[r2SCAN+D3(BJ)+SOC] vanadium diselenide (P6₃/mmc, no. 194), on the lattice of VS2: net moment = 0.31 μB/atom
[HISS] chromium ditelluride (Pa3̄, no. 205): net moment = 1.33 μB/atom; vs experiment: CrTe2 (P-3m1): saturation moment per atom 0.5667 μB
[r2SCAN+rVV10] MoTlOCl₄ (C2, no. 5), -0.75% biaxial strain in the (100) plane: net moment = 0.14 μB/atom
[PBEsol+SOC] hexagonal Mn₃Sn: net moment = 2.43 μB/atom
[r2SCAN meta-GGA] Pt₂CoIn (P4/mmm, no. 123): net moment = 0.55 μB/atom
[r2SCAN meta-GGA] L21 CrCo₂Al, +1% biaxial strain in the (001) plane: net moment = 0.75 μB/atom; vs experiment: unstrained CrCo2Al (Fm-3m): saturation moment per atom 0.388 μB (at 4.2 or 5 K)
[MS-PBEl] MgFeNi2C (P4/mmm): net moment = 0.35 μB/atom
[DFT (PBEsol)] Zr₂VAl₃ (R3̄m, no. 166), -2.4% uniaxial strain along [0001]: net moment = 0.00 μB/atom
[r2SCAN+rVV10+SOC] Ca2MnI6 (P-31m): net moment = 0.56 μB/atom
[SCAN] MoGaO₃ (P2₁/m, no. 11) (remark: not the ground state): net moment = 0.60 μB/atom
[DFT-LDA] manganese gallate (I4̄, no. 82): net moment = 0.71 μB/atom
[DFT (PBEsol)] TmAgSe2 (P-421m): net moment = 0.47 μB/atom
[rMS-RPBEl] PdNi₂Al (P4/mmm, no. 123): net moment = 0.22 μB/atom
[r2SCAN meta-GGA] Fe₈Al (I4/mmm, no. 139): net moment = 2.29 μB/atom
[HSE12s] Y₂CrN (R3̄m, no. 166), +1.5% biaxial strain in the (0001) plane: net moment = 0.83 μB/atom
[HSE06 hybrid DFT] Co₃IrNi (Cm, no. 8): net moment = 1.62 μB/atom